Computed values

rock-salt barium monoselenide / DFT-LDA (remark: without LO-TO splitting) / highest phonon wavenumber at q = 0 (without LO–TO splitting): 111 cm⁻¹; vs experiment: highest zone-centre phonon 100 cm⁻¹ (infrared reflection TO mode)